Chevrel-phase YbMo6S8: theory against experiment

Volume. Measurements give 18.36 Å³/atom (diffraction). Calculations give 18.35 Å³/atom with r2SCAN.